formula  symmetry  system  method  remark  calculated band gap [eV]  expt.
Ca3P2As4Cl4  P3m1, trigonal  using the Pb3P2As4Cl4 cell parameters  optB88-vdW  -  0.00  -
ZB gallium arsenide  -  -  WC  -  0.36  band gap = 1.43 eV (zincblende)
CaMnO3  Pm-3m  -  DFT (PBE)  doubtful: the k-points may have missed a band edge, or a crossing of bands  0.70  CaMnO3 (Pnma): band gap = 1.55 eV (onset of optical conductivity)
Ge4SSe3  Pm  -  GW (G0W0@PBE)  -  1.04  GeS0.25Se0.75 (alloy, Pnma): band gap = 1.27 eV (nanostructure, diffuse reflectance)
NbZrSnBaO6  F-43m, cubic  -  DFT (PBEsol)  -  0.00  -
NbTiSiGe  Pmm2, orthorhombic  +2% equibiaxial strain in (001), other strain components zero  DFT (PBE)  -  0.00  -
HfCaH6  R-3m, rhombohedral  using the SrHfH6 cell parameters  AM05  -  0.00  -
beta-silicon nitride  -  (11-20) biaxial strain, ε = +0.75%  PBE0@PBE  -  6.34  unstrained Si3N4 (amorphous): band gap = 5.0 eV (298 K)
Cd2MgTeO6  Fm-3m, cubic  -  r2SCAN meta-GGA  -  0.64  -
ZrMg2O4  Imma, orthorhombic  -  r2SCAN+rVV10  -  4.49  -
VTeF2  P4/mmm, tetragonal  using the TaTeF2 cell parameters  r2SCAN+rVV10  -  0.00  -
CeOS  F-43m  -  HSE06 hybrid DFT  -  2.19  -
ordered Sn0.25Ge0.5625Si0.1875  P3m1, trigonal  -  revPBE+D3  -  0.00  -
WMo2S6  Cm  +0.75% uniaxial strain along [010]  HSE06@PBE  -  1.30  -
ordered Sn0.5Si0.5O2  Pc, monoclinic  (001) biaxial strain, ε = +1%  r2SCAN meta-GGA  -  3.19  -
WMoS4  P-6m2  +1.5% biaxial strain in the (0001) plane  GW (G0W0@PBE)  -  1.19  unstrained WMoS4 (alloy, P63/mmc): band gap = 1.4 eV (photoluminescence at ambient conditions)
iron arsenide  P6_3/mmc, hexagonal  -  vdW-DF2  -  0.00  FeAs (Pnma): band gap = 0 eV (metallic, no gap)
NbTaNa2O6  R3, rhombohedral  -  HSE06@PBE  -  4.51  -
GaAlB2N4  Cm  -1% biaxial strain in the (100) plane  r2SCAN+D3(BJ)  -  4.54  -
zinc-blende SiGe  F-43m  -  PW91  -  0.63  Si0.5Ge0.5 (alloy, amorphous): optical gap = 1.45 eV (film, hydrogenated a-Si,Ge:H, about 50 at.% Ge, glow discharge, Tauc plot)
ordered Mg0.5Zn0.5O  P4/mmm, tetragonal  -4.5% uniaxial deformation along [100]  HSE06@PBE  -  3.60  Mg0.5Zn0.5O (alloy, P63mc): band gap = 4.5 eV (film)
CdMnCl4  -  atomically thin sheet  DFT (PBE)  -  1.97  -
MgBaS2  R-3m, rhombohedral  using the SrMgS2 cell parameters  GW (G0W0@PBE)  -  2.80  -
GeHf3O8  R3m, rhombohedral  -  HSE06@PBE  -  6.09  -
Al4Sb3P  P-43m  +1% uniaxial strain along [111]  HSE06@PBE  -  1.40  -
LiAuO  Fddd  -2.25% uniaxial strain along [100]  HSE06@PBE  -  1.43  -
CdCoF4  Cmmm  spins ferromagnetic  rSCAN  -  1.40  -
In7GaTe4Se4  Pm  -1% uniaxial strain along [100]  PBE0@PBE  doubtful: a single step from semilocal orbitals may not be sound here  1.35  -
MgSn5O6  Cm  -  HSE06+D3(BJ)  -  1.83  -
zincblende cadmium sulfide  F-43m, cubic  -  HSE03  -  1.93  band gap = 2.42 eV (sphalerite, 298 K)
Al2SeS  P-6m2  -3.6% biaxial strain in the (0001) plane, other dimensions held  r2SCAN+D3(BJ)  -  1.68  -
HfNbO4  R-3m  -2% biaxial strain in the (0001) plane  DFT (PBE)  -  0.00  -